Q: What does DFT (r2SCAN) give for orthorhombic Cs2Rh2NiS4 (cesium rhodium nickel sulfide) (Fmmm, No. 69)?
A: The largest atomic spin magnetic moment is 0.685 Bohr magnetons.

Q: What does DFT (r2SCAN) give for the (110) surface of MoMnAs (F-43m) (5.9 Å film) (remark: doubtful)?
A: The largest atomic spin magnetic moment is 3.236 Bohr magnetons.

Task: estimate the PBEsol+SOC result for the (11-20) surface of KUF6 (R-3) (11.5 Å film).
Answer: largest atomic spin magnetic moment 0.830 Bohr magnetons and maximum on-site orbital magnetic moment (absolute value) 0.899 Bohr magnetons

Task: estimate the DFT (r2SCAN) result for orthorhombic MnGdGe2O7 (Cmme, No. 67).
Answer: largest atomic spin magnetic moment 6.757 Bohr magnetons

Task: estimate the hybrid DFT (HSE06) result for a (11-20)-oriented surface of hexagonal perovskite cesium vanadium trichloride (10.8 Å thin film) (remark: not the ground state).
Answer: largest atomic spin magnetic moment 2.644 Bohr magnetons

Q: What does r2SCAN+SOC give for a 2D sheet of monoclinic Mg2VI6 (magnesium vanadium iodide) (C2/m, No. 12) (1L)?
A: The largest atomic spin magnetic moment is 2.671 Bohr magnetons and the maximum on-site orbital magnetic moment (absolute value) is 0.013 Bohr magnetons.

Task: estimate the TASK result for a (10-10)-oriented surface of trigonal Rb2LiCrI6 (rubidium lithium chromium iodide) (P-3m1, No. 164) (13.6 Å thin film).
Answer: largest atomic spin magnetic moment 3.528 Bohr magnetons

Q: What does DFT (PBEsol) give for N substituting for O (site 6 of 7) in La3TaO7 (P-1) (1 in 28) (remark: doubtful: two programs disagree under PBEsol)?
A: The largest atomic spin magnetic moment is 0.618 Bohr magnetons.

Task: estimate the rev-vdW-DF2+U result for rhombohedral LiLa2FeO6 (lithium lanthanum iron oxide) (R-3, No. 148) (remark: not the ground state).
Answer: largest atomic spin magnetic moment 2.973 Bohr magnetons

Q: What does DFT (PBEsol) give for a Mo-on-As substitution in triclinic Cu3As2O8 (P-1, No. 2) (1 in every 4 substituted) (remark: not the ground state)?
A: The largest atomic spin magnetic moment is 0.580 Bohr magnetons.

Q: What does DFT (PBEsol) give for an In-on-Ca substitution (site 2 of 2) in two-layer pseudowollastonite (calcium metasilicate) (1 in every 6 substituted) (remark: doubtful: two programs disagree under PBEsol)?
A: The largest atomic spin magnetic moment is 0.230 Bohr magnetons.

Task: estimate the hybrid DFT (HSE06) result for tetragonal CeTe2 (cerium ditelluride) (P4/nmm, No. 129).
Answer: largest atomic spin magnetic moment 1.023 Bohr magnetons
When CeTe2 (P4/nmm) is measured, the ordered moment is 0.98 μB (for Ce, neutron powder diffraction).